Q: What does GGA-PBEsol give for V(O)^× (next to 1 Ta) in wolframite InTaO4 (24-atom cell, from the pure elements) (remark: doubtful: it includes the strain energy of another functional's geometry)?
A: The energy of formation is 4.72 eV.

Q: What does GGA-PBEsol give for Ga3Al2P4As in No. 8?
A: The reciprocal of the direction-averaged inverse hole effective mass is 0.261 m₀, the VRH shear modulus G is 48.02 GPa, the isotropic Young's modulus in the Voigt–Reuss–Hill (VRH) scheme is 120.7 GPa, the isotropic Poisson ratio (VRH) is 0.257 and the estimated Vickers hardness (empirical correlation) is 7.251 GPa.

Q: What does GGA-PBEsol give for the (11-20) surface of Na3LiS4 in P-6m2 (6.5 Å film)?
A: The calculated band-gap energy is 1.16 eV.

Q: What does DFT-LDA give for TiCoCu2 in No. 47?
A: The magnetic moment is 0.06 Bohr magnetons per atom.

Task: estimate the WC result for GaAl3SbAs3 in No. 6 (remark: doubtful: it includes the strain energy of another functional's geometry).
Answer: energy of mixing ΔE_mix (reference states: GaAl3Sb4 and GaAl3As4, both in space group Pm) 22.99 meV per atom

Task: estimate the GGA-PBEsol result for the LiNbO3-type LiTaO3(11-20) surface (10.3 Å film).
Answer: CBM depth below vacuum 3.25 eV

Q: What does PBE+D3(BJ) give for SnSiO4 in No. 20 (remark: doubtful: it relaxed to a cell whose proportions differ from the given one's by over 8%)?
A: The formation enthalpy is -1.98 eV/atom.

Task: estimate the GGA-PBE result for α-quartz GeO2 in No. 154.
Answer: cell volume per atom 14.2 Å^3/atom
Experiment gives it a volume of 13.54 Å³/atom (298 K, diffraction).

Q: What does HSE06@PBE give for the SnSe2(110) surface in No. 122 (10.2 Å film)?
A: The IP is 6.50 eV.

Q: What does HSE06 hybrid DFT give for a thin (100)-oriented layer of Ga2O3 (about 12 Å thick)?
A: The calculated band-gap energy is 3.78 eV.

Q: What does MACE-MPA-0 (machine-learned potential) give for InAlS2O in No. 5?
A: The formation enthalpy is -1.17 eV/atom.

Task: estimate the GGA-PBE result for In5AsSb4 in R3m.
Answer: D(E) averaged from about 0.4 eV below to about 0.4 eV above EF 0.064 states/eV per atom

Task: estimate the HSE06 hybrid DFT result for the (010) surface of Ga2AlP2As in Cm (7.8 Å film).
Answer: calculated band-gap energy 1.91 eV

Q: What does PBE+D3(BJ) give for a sheet of YCBr in C2/m (1 layer)?
A: The work function φ is 4.54 eV.

Q: What does r2SCAN meta-GGA give for Cd(Sn) (site 1 of 2) in Ag5HgSn2 in No. 6 (1 in 8)?
A: The ΔE_sub is -0.48 eV.

Task: estimate the GGA-PBE result for P substituting for Se in a sheet of GeSe (1 in 18).
Answer: a 3.927 Å, length of lattice vector b 4.207 Å, distance between the outermost atomic planes 2.742 Å, average distance from the impurity site to the 3 nearest atoms 2.471 Å and ΔA_atom/A_atom -2.151 %

Task: estimate the r2SCAN+D3(BJ) result for a two-dimensional crystal of In5GaSe4S2 in No. 8 (1 layer).
Answer: cleavage energy Ecl 0.25 J/m^2

Q: What does GGA-PBE give for V(O)^× (site 3 of 3) in SnGe2O6 in No. 5 (36-atom cell, from the pure elements) (remark: doubtful: it includes the strain energy of another functional's geometry)?
A: The energy of formation is 2.93 eV.

Q: What does r2SCAN meta-GGA give for a neutral Sb vacancy (next to 1 Al and 3 In) in InAlSb2 in R3m (28-atom cell) (remark: doubtful)?
A: The total spin magnetic moment of the cell is 0.250 μ_B and the largest local magnetic moment (spin contribution) is 0.019 μ_B.

Task: estimate the GGA-PBE result for the gamma-LiFeO2(001) surface in No. 141 (6.3 Å film) (remark: not the ground state).
Answer: mean NN distance 2.021 Å, film thickness (nucleus to nucleus) 4.460 Å and shortest nearest-neighbor distance 2.020 Å

Q: What does GGA-PBEsol give for the Co5Ge2Si3(101) surface in No. 123 (10.8 Å film)?
A: The surface energy γ is 1.54 J/m^2.

Q: What does GGA-PBEsol give for a neutral Cd vacancy in CdZnSe2 in P-4m2 (32-atom cell) (remark: doubtful: the moment doesn't fit the electron count, so bands are partly filled on this k-mesh)?
A: The total spin magnetic moment of the cell is 0.888 μ_B and the largest local magnetic moment (spin contribution) is 0.062 μ_B.

Q: What does MACE-MPA-0 (machine-learned potential) give for PdNiGe2 in No. 11?
A: The formation enthalpy is -0.37 eV/atom.

Q: What does PBE+D3(BJ) give for the (110) surface of zinc-blende GaP in F-43m (9.6 Å film)?
A: The calculated direct gap Eg,dir is 1.721 eV.
When bulk GaP (zincblende, F-43m) is measured, the smallest direct gap is 2.78 eV (300 K).